First-principles data

PBEsol gives FeAl2O4 in Fd-3m (+2.25% biaxial strain in the (001) plane) a volume of 9.7 Å³/atom. Experimentally, unstrained FeAl2O4 (Fd-3m) has a volume of 9.69 Å³/atom (diffraction).
PBE+U gives Li3AgMn2O6 in C2/m a largest spin moment on one atom of 3.340 μB.